Calculated properties

Within r²SCAN+rVV10, monoclinic CuNaO2 in C2/m is found to have a volume per atom of 11.1 A^3/atom. Experiment gives it a volume of 11.45 Å³/atom (diffraction).

CuAsTeSe in P21/c was studied in DFT (r2SCAN), where its elastic shear modulus equals 13 GPa and its E equals 33 GPa.

Al3Te5 in P21/c was studied in Meep, on r²SCAN with the gap of HSE06, where its extinction ratio of the wire grid at 248 nm equals 42.5 dB and its wire-grid transmission for the passed polarisation at 248 nm equals 39 %.

monoclinic CaGe5P6Se18 in Pc (gap: HSE06, wavelength: 589, thickness: 500) was studied in an independent-particle absorption spectrum (r²SCAN+rVV10, shifted to HSE06's gap), where its calculated absorption onset relative to the band gap equals 0.14 eV, its 589 nm refractive index equals 3.29 and its Δn(589 nm) equals 0.179.

tetragonal AlCu4Li2Si in P4/mmm was studied in DFT (r2SCAN), where its magnetic moment per atom equals 0.00 μ_B/atom.

triclinic C2H6B2F2 in P-1 was studied in r²SCAN+D4, where its magnetic moment per atom equals 0.00 μ_B/atom.

tetragonal BeCu6Se2 in P-4m2 was studied in DFT-PBEsol, where its magnetic moment per atom equals 0.00 μ_B/atom.

Within DFT (r2SCAN), orthorhombic TiGe in Pnma is found to have a Δω = ω(compressed) − ω0 of the highest Raman-active mode at 1% linear compression of 17.4 1/cm.